DFT results

According to revPBE, Zn2MgO3 [I-4m2, No. 119] (biaxially strained by +2.4% in the (001) plane, cell otherwise fixed) has an energy difference ΔE with respect to the unstrained lattice of 10.53 meV per atom and an avg. in-plane stress (+ = tension) of 5.453 GPa.
According to PET-OMat-S+D3(BJ) (machine-learned potential), ordered In0.25Ga0.75S [P3m1, No. 156] has a lowest optical phonon frequency at Γ (imaginary shown as negative) of 23.23 cm⁻¹.
According to DFT-PBE, Cs-I (ε_biax = +3% in the (111) plane) has an electronic DOS in a window of about ±0.2 eV centered on the Fermi energy of 1.262 states/eV per atom, an average band velocity magnitude at EF of 5.578 10⁵ m/s and an avg. in-plane stress (+ = tension) of 0.085 GPa.
According to DFT-PBE, AlYO3 [R-3c, No. 167] (ε_[0001] = -1.2%, uniaxial) has a mean atomic volume of 10.3 A^3/atom. In the lab, unstrained AlYO3 (P63/mmc) shows a volume of 12.34 Å³/atom (diffraction).
According to vdW-DF-cx, L12 Al3Sc [Pm-3m, No. 221] has an incompressibility of 88 GPa. When it is measured, the bulk modulus is 91.5 GPa (L12 ordered cubic, 298 K).
At the DFT (LDA) level, Mo3NbC2N2 [Pmm2, No. 25] shows an electronic DOS in a window of about ±0.2 eV centered on the Fermi energy of 0.218 states/eV per atom.
At the PW91 level, cubic perovskite ZnRbF3 (ε_biax = +0.5% in the (111) plane) (remark: doubtful) shows a mh* (harmonic average over directions) of 1.191 mₑ.
At the DFT (r2SCAN) level, Fe3SeO6 [P-1, No. 2] shows a net spin moment of 0.00 Bohr magnetons per atom.